Computed values

| crystal | symmetry | system | lab value | method | remark | top zone-centre optical mode [cm⁻¹] |
|---|---|---|---|---|---|---|
| tetragonal O1 Po1 Sr2 | P4/nmm | - | - | PET-MAD-S 1.6 (machine-learned potential) | without LO-TO splitting | 393 |
| CH7F5N6O2S | P-1 | at 1 GPa | - | CHGNet 0.3.0+D3(BJ) (machine-learned potential) | doubtful: it relaxed to a cell whose proportions differ from the given one's by over 8%; without LO-TO splitting | 3538 |
| tetragonal Bi2 Ge1 Te4 | I-4m2 | - | Bi2 Ge1 Te4 (R-3m): highest zone-centre phonon 152 cm⁻¹ (single crystal, 300 K, Raman scattering) | PET-OMAD-S (machine-learned potential) | without LO-TO splitting | 110 |
| YMn2B6 | Immm | - | - | SevenNet-l3i5 (machine-learned potential) | without LO-TO splitting | 924 |
| trigonal Pb3 S2 Se4 Zn3 | P-3m1 | - | - | SevenNet-l3i5 (machine-learned potential) | without LO-TO splitting | 234 |
| NaGeP | R3m | - | - | PET-OMat-S (machine-learned potential) | without LO-TO splitting | 362 |
| KScS2 | P63/mmc | - | - | MACE-MPA-0 (machine-learned potential) | without LO-TO splitting | 371 |
| trigonal Ga1 S1 Se1 Tl1 | P3m1 | - | - | rev-vdW-DF2 | without LO-TO splitting | 270 |
| BaAuZn2Ga | I4mm | - | - | MACE-MPA-0 (machine-learned potential) | without LO-TO splitting | 142 |
| tetragonal ordered Cd0.8Hg0.2O | I4/m | - | - | SevenNet-0 (machine-learned potential) | without LO-TO splitting | 342 |
| tetragonal Hf4 Mn5 Y1 | P4/mmm | - | - | PET-OMat-S (machine-learned potential) | without LO-TO splitting | 194 |
| Co2Ag3Cu2 | C2/m | - | - | MACE-MPA-0 (machine-learned potential) | without LO-TO splitting | 216 |
| InGaAs2 | P3m1 | on the lattice of InGaP2 | - | PBEsol | without LO-TO splitting | 286 |
| tetragonal Al2 Pt1 Ti1 | P4/mmm | - | - | PET-OMat-S (machine-learned potential) | without LO-TO splitting | 305 |
| orthorhombic C1 Ga1 V3 | Cmcm | - | - | PET-MAD-S 1.6 (machine-learned potential) | without LO-TO splitting | 694 |
| Zr3Te2 | I4/mmm | - | - | rev-vdW-DF2 | without LO-TO splitting | 213 |
| tetragonal Ga1 Ru4 Sc2 Zn1 | P4/mmm | - | - | PET-MAD-S 1.6 (machine-learned potential) | without LO-TO splitting | 264 |
| Ti3RuPt2Si3 | P3m1 | - | - | MACE-MPA-0 (machine-learned potential) | without LO-TO splitting | 285 |
| tetragonal As1 Li1 Na2 Se4 | I-4 | - | - | PBEsol | without LO-TO splitting | 393 |
| orthorhombic Cu4 Ir1 Ni3 | Cmm2 | - | - | MACE-MPA-0 (machine-learned potential) | without LO-TO splitting | 250 |
| orthorhombic ScNbO4 (scandium orthoniobate) | Cmmm | -0.8% uniaxial strain along [100] | - | PBEsol | without LO-TO splitting | 806 |
| CoPtNiSi3 | Pmm2 | - | - | PBEsol | without LO-TO splitting | 399 |
| triclinic C8H6I4 | P-1 | at 1.5 GPa | - | rVV10 | without LO-TO splitting | 3098 |
| orthorhombic CS2 (carbon bisulfide) | Pnma | at 0.5 GPa | CS2 (Cmce) at ambient pressure: highest zone-centre phonon 1530 cm⁻¹ (ATR infrared) | r2SCAN+D3(BJ) | without LO-TO splitting | 1568 |